DFT results

| Formula | Space group | Functional | r2SCAN+SOC band gap [eV] | observed |
|---|---|---|---|---|
| Ca2ZrTiGe2O10 | P-1 | r²SCAN with spin–orbit coupling | 3.65 | - |
| C14H18Br2I2N2 | P-1 | r²SCAN with spin–orbit coupling | 2.56 | - |
| Rb4ZnBi2 | R-3m | r²SCAN with spin–orbit coupling | 0.44 | - |
| PbSc2S4 | Pnma | r²SCAN with spin–orbit coupling | 1.74 | - |
| KHgScCl6 | P-31c | r²SCAN with spin–orbit coupling | 3.16 | - |
| Li4InF7 | F-43m | r²SCAN with spin–orbit coupling | 6.63 | - |
| Na2SbO(OH)5 | P-1 | r²SCAN with spin–orbit coupling | 4.13 | - |
| Ac(CN2)Cl | P21/m | r²SCAN with spin–orbit coupling | 4.31 | - |
| RbInAs | C2/m | r²SCAN with spin–orbit coupling | 0.70 | - |
| BiMgVO5 | P21/c | r²SCAN with spin–orbit coupling | 3.36 | - |
| CrSn3(PO4)6 | R3 | r²SCAN with spin–orbit coupling | 0.90 | - |
| CaScInCl6 | P-31c | r²SCAN with spin–orbit coupling | 2.67 | - |
| K2CeSc2Se6 | C2/m | r²SCAN with spin–orbit coupling | 0.92 | - |
| Mg2O(SO4) | C2/m | r²SCAN with spin–orbit coupling | 5.35 | - |
| phosphorus | P2/m | r²SCAN with spin–orbit coupling | 0.13 | P (orthorhombic black phosphorus (A17), Cmce): band gap 0.35 eV |
| C18H20N4O8 | P-1 | r²SCAN with spin–orbit coupling | 2.03 | - |
| Sr3LaNb3O12 | R3 | r²SCAN with spin–orbit coupling | 3.71 | - |
| sodium hexafluorotantalate | Fm-3m | r²SCAN with spin–orbit coupling | 6.99 | - |
| C6H18CaN2O7 | C2/c | r²SCAN with spin–orbit coupling | 5.24 | - |
| Cs5InBr6 | C2/m | r²SCAN with spin–orbit coupling | 4.02 | - |
| AgBIF4 | C2/m | r²SCAN with spin–orbit coupling | 0.26 | - |
| LuPS4 | P21/c | r²SCAN with spin–orbit coupling | 2.44 | - |
| MgCd5Cl12 | C2/m | r²SCAN with spin–orbit coupling | 4.39 | - |
| BaSrAuP | F-43m | r²SCAN with spin–orbit coupling | 0.80 | - |
| C2H4CdIN5 | P21/c | r²SCAN with spin–orbit coupling | 3.64 | - |
| C14H16N2O2S | P-1 | r²SCAN with spin–orbit coupling | 2.99 | - |
| Ba6N3ClF2 | P-3m1 | r²SCAN with spin–orbit coupling | 1.14 | - |
| AgIrS2 | P63/mmc | r²SCAN with spin–orbit coupling | 1.09 | - |
| La2Se2S | Cmc21 | r²SCAN with spin–orbit coupling | 1.20 | - |
| K8(H6TeO6)(P8O24)·2H2O | P-1 | r²SCAN with spin–orbit coupling | 4.81 | - |
| tungsten(VI) oxide | Pm | r²SCAN with spin–orbit coupling | 3.00 | WO3 (monoclinic, P21/c): band gap 2.8 eV |
| CeP2S6 | P42/m | r²SCAN with spin–orbit coupling | 0.88 | - |